Calculated properties

| crystal | symmetry | case | theory | remark | atomic volume [Å³/atom] | measured |
|---|---|---|---|---|---|---|
| ScZr4In | Cmmm | - | PET-MAD-S 1.6 (machine-learned potential) | - | 23.0 | - |
| Pt3CuAl2 | P4/mmm | - | DFT-r2SCAN | - | 14.0 | - |
| Ge2N2O | I4/mmm | - | DFT (LDA) | - | 13.1 | Ge2N2O (Cmc21): volume 13.68 Å³/atom (diffraction) |
| Ga2 Mg3 Rh1 | #71 | - | DFT-HSE06 | doubtful: it relaxed to a cell whose proportions differ from the given one's by over 8% | 18.0 | - |
| Ba4SrO5 | I4/m | - | rigid-ion Morse (force field) | - | 20.0 | - |
| Ba1 La1 N1 O1 | #160 | +1.5% (10-10) biaxial strain | ωB97X | - | 20.7 | - |
| Ca3Sb2S4Te2 | R-3m | - | HSE06+D3(BJ) | - | 24.8 | - |
| Cs2NaLiTe2 | P-4m2 | - | TM | - | 37.0 | - |
| Ag1 Mg1 Sc1 Te3 | #8 | - | DFT-HSE06 | - | 34.2 | - |
| Ge1 Si3 Sn6 | #160 | uniaxial strain ε = +0.5% along [11-20] | r²SCANh | - | 28.9 | - |
| As3 Ga1 In3 Sb1 | #6 | uniaxial strain ε = -0.75% along [001] | DFT-PBEsol | - | 28.2 | - |
| Pb1 Ti3 | #63 | - | SevenNet-0 (machine-learned potential) | doubtful | 18.8 | - |